Calculated properties

K2TiBr6 (I4/m) | HSEsol (remark: doubtful) | direction-averaged hole mass m_h (harmonic mean): 1.560 m₀
triclinic C₁₃H₁₂N₂O₂ (P1̄), under biaxial strain of +1.6% in the (001) plane | rVV10 (remark: doubtful) | direction-averaged hole mass m_h (harmonic mean): 4.325 m₀
triclinic C₈H₁₂S₄ (P1̄), under 4.5 GPa | mBEEF | direction-averaged hole mass m_h (harmonic mean): 2.075 m₀
orthorhombic InAl₄N₅ (Imm2) | r²SCAN (remark: doubtful) | direction-averaged hole mass m_h (harmonic mean): 1.111 m₀
trigonal Hf₂SnS₅Se (P3m1), under biaxial strain of +1.5% in the (0001) plane | TASK | direction-averaged hole mass m_h (harmonic mean): 0.388 m₀
C5H5NSe3 (P-1) | DFT-LDA | direction-averaged hole mass m_h (harmonic mean): 2.401 m₀
Nb3VS10 (Pm) | LAK | direction-averaged hole mass m_h (harmonic mean): 1.795 m₀
orthorhombic Nb₂MoO₈ (Cmm2) | SCAN | direction-averaged hole mass m_h (harmonic mean): 2.393 m₀
monoclinic Ga₂AlAs₃ (Cm) | PBEsol+D3 | direction-averaged hole mass m_h (harmonic mean): 0.122 m₀
SnGe9Si2 (P-4m2) | r²SCAN | direction-averaged hole mass m_h (harmonic mean): 0.073 m₀
n-butane (C₄H₁₀) | SCC-DFTB+LJ (tight binding) (remark: doubtful) | direction-averaged hole mass m_h (harmonic mean): 4.707 m₀
C7H3IN4 (P21), at 3 GPa | r2SCAN+D3(BJ) (remark: doubtful) | direction-averaged hole mass m_h (harmonic mean): 1.401 m₀
tetragonal LiAgTlAlS₄ (I4̄) | HSE (remark: doubtful) | direction-averaged hole mass m_h (harmonic mean): 1.420 m₀
LuCuP2Se6 (P-31c) | r2SCAN+D3(BJ) | direction-averaged hole mass m_h (harmonic mean): 1.402 m₀
tetragonal LiAlSe₂ (I4̄2d), uniaxial [100] strain of -2.4%, laterally clamped | r²SCAN | direction-averaged hole mass m_h (harmonic mean): 0.600 m₀ | total energy per atom referenced to zero strain: 2.523 meV/atom | uniaxial stress σ (positive in tension): -1.452 GPa
hexagonal WSe₂ (P6̄m2), under 0.5 GPa | MS-PBEl | direction-averaged hole mass m_h (harmonic mean): 0.961 m₀ [experiment: WSe2 (2H (Bernal-stacked) bilayer, P63/mmc): hole mass 0.38 m_e (few layers, 2 layers, scanning SET compressibility)]
C4H12P10S8 (P-1) | rVV10 | direction-averaged hole mass m_h (harmonic mean): 0.607 m₀ | Voigt–Reuss–Hill shear modulus: 10.36 GPa | Young's modulus (Voigt–Reuss–Hill average): 25.66 GPa | ν_VRH: 0.239
B3 BeTe, under uniaxial strain of -1.2% in the [110] direction | DFT-LDA | direction-averaged hole mass m_h (harmonic mean): 0.278 m₀ | total energy per atom referenced to zero strain: 1.176 meV/atom | uniaxial stress σ (positive in tension): -1.367 GPa
cubic CsNaMnH₆ (F4̄3m) | TASK (remark: doubtful) | direction-averaged hole mass m_h (harmonic mean): 2.438 m₀
triclinic C₉H₅N (P1̄), under biaxial strain of +0.75% in the (001) plane | rVV10 | direction-averaged hole mass m_h (harmonic mean): 2.650 m₀ | total energy per atom referenced to zero strain: 0.073 meV/atom | ⟨σ_∥⟩ (tension positive): 0.144 GPa
hexagonal BaPtO₃ (P6₃22) | TASK | direction-averaged hole mass m_h (harmonic mean): 2.081 m₀
tetragonal InSc₄N₅ (I4/m), under biaxial strain of +1.5% in the (001) plane | r²SCAN | direction-averaged hole mass m_h (harmonic mean): 0.448 m₀ | total energy per atom referenced to zero strain: 6.035 meV/atom | ⟨σ_∥⟩ (tension positive): 5.608 GPa
trigonal Cd₅ZnS₃Se₃ (P3m1), under biaxial strain of -2.25% in the (101̄0) plane | TPSS | direction-averaged hole mass m_h (harmonic mean): 0.299 m₀
monoclinic Li₈TeSe₃O₁₆ (P2) | GGA-PBEsol (remark: doubtful) | direction-averaged hole mass m_h (harmonic mean): 3.213 m₀
dry ice (CO₂) | optB88-vdW (remark: doubtful) | direction-averaged hole mass m_h (harmonic mean): 4.015 m₀
monoclinic C₃H₈ClNO₄ (P2₁/c), under 3 GPa | rVV10 (remark: doubtful: two programs disagree under rVV10) | direction-averaged hole mass m_h (harmonic mean): 4.467 m₀
gamma-glycine (C₂H₅NO₂) (P3₁), under 1 GPa | rVV10 (remark: doubtful) | direction-averaged hole mass m_h (harmonic mean): 5.086 m₀
tetragonal LaBi₂O₄Cl (P4/mmm), under biaxial strain of -0.5% in the (001) plane | GGA-PBEsol | direction-averaged hole mass m_h (harmonic mean): 0.960 m₀ | median energy of optical excitations: 6.059 eV | total energy per atom referenced to zero strain: 0.703 meV/atom | ⟨σ_∥⟩ (tension positive): -1.096 GPa
orthorhombic CO (Pnma) | DFT-LDA | direction-averaged hole mass m_h (harmonic mean): 5.366 m₀
H3PS4 (Cm) | TASK | direction-averaged hole mass m_h (harmonic mean): 1.652 m₀
monoclinic Cs₂SnBrCl₃I₂ (Cm) | EV93 (remark: doubtful) | direction-averaged hole mass m_h (harmonic mean): 1.286 m₀
MgZn5S6 (C222), -1% uniaxial strain along [001] | r²SCAN | direction-averaged hole mass m_h (harmonic mean): 0.568 m₀ | median energy of optical excitations: 6.916 eV | total energy per atom referenced to zero strain: 0.387 meV/atom | uniaxial stress σ (positive in tension): -0.564 GPa